## GaSc₃O in Pm-3m
PBEsol results
remark: without LO-TO splitting
highest optical phonon frequency at Γ: 532 1/cm

## CsMgAgTe2 in Cmme
SevenNet-0 (machine-learned potential) results
incompressibility: 11 GPa

## Li₂NaO₉ in Imm2
LDA results
calculated VBM–CBM gap: 0.00 eV

## ferroelectric NbLiO₃
r2SCAN results
remark: without LO-TO splitting
highest optical phonon frequency at Γ: 889 1/cm
lab value: NbLiO3 (R-3): highest zone-centre phonon = 738 cm⁻¹ (powder, Raman scattering)